* WO2 (110) (Pbcn, no. 60): r2SCAN+U E_surf 1.5 J m-2
* BiPtTe (P-3m1, no. 164): r2SCAN bulk modulus B 41 GPa
* La2Cu9Ti8Ru4O36 (Immm, no. 71): r2SCAN density 6.00 g cm⁻³, decomposition energy (negative if stable) 24 meV/atom, cohesive energy per atom 5.67 eV atom⁻¹, N(EF) 0.16 per eV per atom
* PbSe (Cmcm, no. 63): rev-vdW-DF2 density 8.26 g cm⁻³, decomposition energy (negative if stable) 45 meV/atom [experiment: PbSe (clausthalite, Fm-3m): density 8.1 g/cm³ (288 K)]
* HfSn3O8 (Pmn2_1, no. 31): the study of doping limits (r2SCAN, against HSE06's band edges) n-type dopability limit below the conduction-band minimum (CBM) -1.58 eV
* Hf5TiN5 (C2/m, no. 12): r2SCAN modulus of rigidity 139 GPa, Young's modulus 351 GPa
* CsBa2AgHg2Te2Se2F2 (Cm, no. 8), fluorine vacancy (VF): the study of a defect in DD-RSH-CAM (with r2SCAN+rVV10's lattice and size correction) donor level below the CBM (DD-RSH-CAM) 0.68 eV, EA − E_VBM of the defect (DD-RSH-CAM) 1.89 eV, distance of the deepest anion-vacancy transition level from the closest band edge in DD-RSH-CAM 0.68 eV
* CoAs (P6_3/mmc, no. 194): r2SCAN V/N 14 Å³/atom [experiment: CoAs (Cmcm): volume 13.43 Å³/atom (diffraction)]
* Ti2HgN (010) (Cmcm, no. 63): r2SCAN E_surf 1.0 J m-2
* BiMg4Se2I (100) (I-4, no. 82): r2SCAN E_surf 0.5 J m-2
* LaTe3 (001) (P2_1/m, no. 11): r2SCAN+D4 E_surf 0.2 J m-2
* Zn4Be3Si3O12 (P-43n, no. 218): r2SCAN formation enthalpy -2.4 eV atom⁻¹
* BaAl4S7 (Pmn21), (101) surface: r2SCAN E_surf 0.5 J m-2
* Ho3Tl4 (R-3, no. 148): r2SCAN mean E_vac for a set of vacancies 0.45 eV
* LiTe (Pmmn, no. 59): r2SCAN+D4 magnetic moment per atom 0.0 μB per atom
* CdBeSe2 (Cc, no. 9): r2SCAN+rVV10 V/N 22 Å³/atom
* RbZn2VMoO8 (P2_1/c, no. 14): r2SCAN+U density 3.44 g cm⁻³, decomposition energy (negative if stable) 18 meV/atom
* Cd15SnTe16 (I-43m, no. 217): r2SCAN V/N 36 Å³/atom
* Ge2TeSe (R3m, no. 160): r2SCAN+rVV10 V/N 26 Å³/atom
* Ca2MoH6 (Fm-3m): r2SCAN maximum local magnetic moment 0.74 μB, μ0M 0.23 T, energy change from FM to the most stable non-FM ordering 20 meV per magnetic atom
* tetragonal Tb2Ge2O7: an optimally tuned hybrid (PBE-based) (remark: 4f levels left out) computed lowest direct band gap minus fundamental band gap from the optimally tuned hybrid 0.00 eV, tuned percentage of short-range HF exchange 29.1 %, spread of the Wannier function used for tuning 1.05 Å²
* Li8Co7IrC32O32 (111) (P-43m, no. 215), spin-paired calculation: r2SCAN E_surf 0.2 J m-2
* MgZrNi4 (F-43m, no. 216): r2SCAN magnetic moment per atom 0.0 μB per atom
* Mg38GeO40 (Cmmm, no. 65): HSE06 computed bandgap energy 5.7 eV
* CoGeTeO6 (P-42_1m, no. 113): r2SCAN+U V/N 11 Å³/atom
* BaSrPt2O6 (P31m, no. 157): r2SCAN modulus of rigidity 39 GPa, Young's modulus 100 GPa
* Ca3PbSn4O12 (Pm, no. 6): r2SCAN density 6.51 g cm⁻³, decomposition energy (negative if stable) 25 meV/atom, cohesive energy per atom 5.07 eV atom⁻¹
* Cs2Ba4Sc22Ge6N17 (I4/mmm, no. 139): r2SCAN (remark: the magnetic order is undecided) magnetic moment per atom 0.0 μB per atom
* Rb2V3O8 (P4bm): r2SCAN+U (on a learned potential's structures, which DFT didn't relax again where its forces were small, with any size correction from that potential's own relaxations) interstitial Cu migration barrier along the lowest-energy path 1.15 eV
* Mg4BeGa4 (114) (C2/m, no. 12): r2SCAN (remark: perhaps lowered by a distortion) E_surf 0.8 J m-2
* MgNiF6 (R-3, no. 148): r2SCAN+rVV10 density 3.84 g cm⁻³, decomposition energy (negative if stable) -81 meV/atom, cohesive energy per atom 4.04 eV atom⁻¹
* Cd14SnTe16 (I-42m, no. 121): r2SCAN+rVV10 magnetic moment per atom 0.0 μB per atom